| Compound | Space group | Case | measured | Theory | Remark | ΔHf [eV/atom] |
|---|---|---|---|---|---|---|
| Cd2HfAlPd4 | P4/nmm | 2 + 2 superlattice | - | optB86b-vdW | doubtful: it includes the strain energy of another functional's geometry | -0.59 |
| PdTlCsSe2 | Imm2 | - | - | WC | doubtful: it includes the strain energy of another functional's geometry | -0.59 |
| RhTa | Pmma | - | - | AM05 | - | -0.45 |
| Zn2Au3Nb | P4/mmm | - | - | DFT-LDA | doubtful: it includes the strain energy of another functional's geometry | -0.22 |
| FeMn2Ge | F-43m | - | - | MACE-MPA-0 (machine-learned potential) | - | -0.10 |
| NbTaTi2C3 | Cm | periodic 1/1 multilayer | - | GGA-PBEsol | - | -0.81 |
| BiAu4In2Sb | Amm2 | periodic 1/1 multilayer | - | r2SCAN meta-GGA | - | -0.12 |
| RhIrSi2 | P21/m | periodic 1/1 multilayer | - | GGA-PBEsol | - | -0.82 |
| Ca2MgBeSb2H2 | P3m1 | 2 + 2 superlattice | - | HSE06 hybrid DFT | - | -0.59 |
| RhMo | P4/mmm | - | - | RPA@r²SCAN | - | -0.18 |
| Ga2Np | P6/mmm | - | - | GGA-PBEsol | - | -0.08 |
| CaMgPN3 | Cm | 2 + 2 superlattice | - | r2SCAN meta-GGA | - | -1.16 |
| AlTi2HfN | Cmcm | - | - | PET-OMat-S (machine-learned potential) | - | -1.02 |
| cubic Laves phase Mn2Zr | - | - | Mn2Zr (P63/mmc): formation enthalpy -74.1 kJ/mol, or -0.256 eV/atom (powder, high-temperature direct synthesis calorimetry) | SOGGA | doubtful: it includes the strain energy of another functional's geometry | -0.23 |
| AgPN2 | I-42d | - | - | r2SCAN meta-GGA | doubtful: two programs disagree under PBEsol | -0.23 |
| Fe2CoNi2Ir7 | Cmmm | 1 + 1 superlattice | - | GGA-PBEsol | - | -0.01 |